DFT results

r²SCAN gives Ti6BN3 in P2_1/m (remark: the magnetic order is undecided) a magnetic moment per atom of 0.03 Bohr magnetons per atom.
r2SCAN+U+rVV10 gives BaNiO2 in Cmcm a V/N of 15.4 A^3/atom. Measurements on it find a volume of 15.66 Å³/atom (diffraction).
r²SCAN predicts that TiRu4Al5 in Cmmm has a magnetic moment per atom of 0.00 Bohr magnetons per atom.
r²SCAN predicts that La2Cu3O2 in P-3m1 has a magnetic moment per atom of 0.00 Bohr magnetons per atom.
r²SCAN predicts that Mn2Co2NiRhSn2 in R3m has a bulk elastic modulus of 164 GPa.
HSE predicts that NaLuSiO4 in Pnma has a computed minimum direct band gap of 6.19 eV.
r²SCAN gives TaNb2Bi in P4/nmm a volumetric mass density of 11.07 g/cm³, an energy above the lowest-energy combination of other phases of 25 meV atom⁻¹, a cohesive energy per atom of 5.80 eV atom⁻¹ and a D(EF) of 0.78 per eV per atom.
r²SCAN predicts that DyRh2Ge2 in I4/mmm has a V/N of 17.3 A^3/atom.
r²SCAN gives LiNiAu6 in Fm-3m a magnetic moment per atom of 0.00 Bohr magnetons per atom.
r2SCAN+rVV10 predicts that BaSrBe4N4 in P4/mbm has a magnetic moment per atom of 0.00 Bohr magnetons per atom.
r²SCAN gives MnCo10Al9 in I4/m a volumetric mass density of 6.46 g/cm³, an energy above the lowest-energy combination of other phases of 12 meV atom⁻¹, a cohesive energy per atom of 4.63 eV atom⁻¹ and a D(EF) of 0.29 per eV per atom.
r2SCAN's bands with HSE06's correction to the gap (with spin-orbit coupling) gives AlGeTe in R-3m (temperature: 300, carriers: holes, doping: 19) a computed Eg^SOC of 1.22 eV.